| Compound | Symmetry | Theory | Atomic volume [A^3/atom] | measured |
|---|---|---|---|---|
| Mg2Ge3O8 | P63mc | r2SCAN+rVV10 | 10.2 | - |
| DyScPtCu | Pmc2_1, #26 | r2SCAN | 19.9 | - |
| BaRu2O8 | C2/m, #12 | r2SCAN | 16.4 | - |
| LaPTe4 | P-1, #2 | rev-vdW-DF2 | 32.9 | - |
| Cu18MgSc17O36 | P-3m1 | r2SCANh | 12.6 | - |
| Sr3Ga2O6 | R-3 | r2SCAN+rVV10 | 16.0 | - |
| Sc6Sb5Se | C2/m | r2SCAN+rVV10 | 24.3 | - |
| AcTiO3 | Pm-3m, #221 | r2SCAN | 12.8 | - |
| Ca7Sc16RhSe32 | P-1, #2 | HSEsol | 24.3 | - |
| Cu3SbSe4 | I-42m | r2SCAN | 22.6 | volume 22.59 Å³/atom (diffraction) |
| Li4Ba3Bi4 | Immm | r2SCAN | 30.7 | - |
| Be2TeSe | I-42d, #122 | r2SCAN+rVV10 | 19.7 | - |